{"formula": "CaLaAlGeO6", "sg": "Pc", "xc": "r²SCAN", "volume [Å3/atom]": 10.7}
{"formula": "SmAg7Mn7InF48", "sg": "P1", "xc": "r2SCAN+U", "volume [Å3/atom]": 13.2}
{"formula": "AcCu7W8O32", "sg": "C2", "xc": "r2SCAN+U", "volume [Å3/atom]": 11.6}
{"formula": "W2O3(PO4)2", "sg": "P2_1/c", "xc": "r2SCAN+U", "volume [Å3/atom]": 12.8}
{"formula": "Y7Cu16Sc8GaTe32", "sg": "Cm", "xc": "r²SCAN", "volume [Å3/atom]": 27.4}
{"formula": "cristobalite-like BPO4", "xc": "r2SCAN+rVV10", "volume [Å3/atom]": 10.3, "lab value": "volume 10.38 Å³/atom (diffraction)"}
{"formula": "CsScTe4", "sg": "I41/a", "xc": "r2SCAN+rVV10", "volume [Å3/atom]": 41.4}
{"formula": "CaRh2Ga2", "sg": "I4/mmm", "xc": "r²SCAN", "volume [Å3/atom]": 18.1}
{"formula": "Sr6Mn2Fe2O13", "sg": "P4/mmm", "xc": "r²SCAN", "volume [Å3/atom]": 12.8}
{"formula": "HfVB4", "sg": "Immm", "xc": "r²SCAN", "volume [Å3/atom]": 9.0}
{"formula": "TlBa2F7", "sg": "R-3", "xc": "r²SCAN", "volume [Å3/atom]": 16.9}
{"formula": "Si2O3", "sg": "R-3c", "xc": "r²SCAN", "volume [Å3/atom]": 15.3}